Simulation summary

## K$_{2}$PdC$_{2}$ (space group P$\bar{3}$m1)
r2SCAN results
cell volume per atom: 23.8 Å³ per atom

## TiW (space group Fd$\bar{3}$m)
r2SCAN results
cell volume per atom: 16.1 Å³ per atom

## Y$_{3}$InO$_{6}$ (space group Ia$\bar{3}$)
r2SCAN results
calculated density: 5.47 g cm⁻³
energy above the lowest-energy combination of other phases: 30 meV per atom
cohesive energy: 6.52 eV/atom

## ScNi$_{4}$As$_{2}$ (space group P4$_{2}$/mnm)
r2SCAN results
cell volume per atom: 13.1 Å³ per atom

## SnV$_{3}$O$_{8}$ (space group P1)
r2SCAN+U results
formation energy: -2.31 eV/atom

## Ba3Sn2 (space group P4/mbm), (110) surface
r2SCAN+rVV10 results
surface energy γ: 0.58 J/m²

## (100) Th$_{2}$Cu$_{7}$Ga$_{3}$ surface (space group P2/m)
r2SCAN results
electron work function: 3.98 eV

## Tl$_{2}$Ag$_{2}$GeTe$_{4}$ (space group P2/c)
r2SCAN+rVV10 results
calculated density: 7.51 g cm⁻³
energy above the lowest-energy combination of other phases: 141 meV per atom
cohesive energy: 2.85 eV/atom
density of states at the Fermi energy: 0.26 per eV per atom

## Cs$_{2}$MnTe$_{2}$ (space group Ibam), temperature: 300
Boltzmann equation in PBEsol results
remark: without scattering by spins
average lattice thermal conductivity at room temperature from the Boltzmann transport equation (PBEsol): 0.585 W m⁻¹ K⁻¹
lowest directional κ$_{L}$ at room temperature from the PBEsol phonon Boltzmann transport equation: 0.35 W m⁻¹ K⁻¹
lattice thermal conductivity anisotropy κ$_{max}$/κ$_{min}$ at room temperature (PBEsol, BTE): 2.75

## hexagonal YGaO3 (space group P63cm), gap: HSE06, wavelength: 589, thickness: 500
r2SCAN results
calculated Kane energy E$_{P}$ of the lowest direct interband transition: 0.00 eV

## P2Te2O9 (space group Cc)
G0W0 with the Bethe-Salpeter equation (from r2SCAN) results
calculated optical gap E$_{opt}$ from G_0W_0 plus the Bethe-Salpeter equation: 5.29 eV
energy of the lowest-lying direct excitonic state at the G₀W₀+BSE level: 5.29 eV
calculated exciton binding energy included in the optical gap: 0.82 eV
experiment: band gap = 4.3 eV

## Ca$_{2}$FePdO$_{6}$ (space group P2$_{1}$/c), element: Fe
r2SCAN, contact part results
Fermi contact field at the iron nucleus: 18.2 T

## Ca$_{5}$Sb$_{2}$Te$_{2}$ (space group C2/m)
r2SCAN results
bulk modulus: 29 GPa

## LaPtSi$_{2}$ (space group Cmcm)
Eliashberg theory (on r2SCAN's linear response, with PBEsol's spin-orbit correction) results
linear specific heat coefficient γ$_{el}$ (r2SCAN, incl. any SOC correction): 4.08 mJ/(mol K²)
superconducting transition temperature from anisotropic Eliashberg theory in r2SCAN, including any correction for spin-orbit coupling: 0.2 K
electron-phonon mass enhancement parameter λ: 0.365
r2SCAN superconducting transition temperature from isotropic Eliashberg theory including any spin-orbit correction: 0.2 K
London magnetic penetration depth of the defect-free crystal (r2SCAN plus any SOC correction): 54 nm
ξ$_{clean}$ (r²SCAN, incl. spin-orbit coupling correction, if any): 4095 nm

## Hg$_{8}$Bi (space group P$\bar{1}$)
r2SCAN+rVV10, for the best-conducting or the mean polarisation results
first plasmon energy E$_{p}$ (best-conducting or mean polarisation): 7.55 eV

## (21$\bar{3}$0) Sc$_{3}$SiN$_{2}$ surface (space group P6$_{3}$/mmc)
r2SCAN results
surface energy γ: 1.72 J/m²

## In2Te (space group P-3m1), (02-21) surface
r2SCAN+rVV10 results
electron work function: 3.83 eV

## Ba$_{5}$O$_{4}$ (space group I4/m)
r2SCAN results
bulk modulus: 50 GPa

## CaLaFeMoO$_{6}$ (space group P2$_{1}$)
HSE06, on the structure from r2SCAN+U, of the electrons alone, at long wavelengths results
real part of the refractive index: 2.558
birefringence magnitude: 0.156

## (001) Ca$_{3}$Au$_{2}$Bi surface (space group Pnma)
r2SCAN+rVV10 results
surface energy γ: 0.75 J/m²

## tetragonal zirconium oxide
r2SCAN+rVV10 results
formation energy: -3.78 eV/atom
experiment: ZrO2 (phase not stated): formation enthalpy = -1097.5 kJ/mol (298 K)

## Y$_{3}$Al$_{2}$Sn$_{2}$ (space group Immm)
r2SCAN+rVV10 results
calculated density: 5.26 g cm⁻³
energy above the lowest-energy combination of other phases: 63 meV per atom
cohesive energy: 4.62 eV/atom
density of states at the Fermi energy: 0.59 per eV per atom

## (20$\bar{1}$) Sc$_{4}$Zn surface (space group C2/m)
PBEsol results
electron work function: 3.44 eV

## clinohedrite (CaZnSiO$_{4}$·H$_{2}$O)
r2SCAN+rVV10 results
cell volume per atom: 10.6 Å³ per atom
experiment: volume = 10.56 Å³/atom (diffraction)